Calculated properties

1. BiSbSe2Te in R3m, sheet, 3 layers: HSE06@PBE computed electronic band gap 1.05 eV [expt.: bulk BiSbSe2Te (tetradymite solid solution, R-3m): band gap 0.3 eV (77 K, scanning tunneling spectroscopy)]
2. YGaAl2N4 in C2/m: HSE06 hybrid DFT computed electronic band gap 3.00 eV
3. orthorhombic W3GeSi5 (0 1 0) in Fmm2, thickness t = 13.7 Å: DFT (PBEsol) computed electronic band gap 0.00 eV
4. monoclinic ordered As2S1.5Se1.5 in Cm: HSE06@PBE computed electronic band gap 1.19 eV [expt.: As2S1.5Se1.5 (amorphous): optical gap 2.0 eV]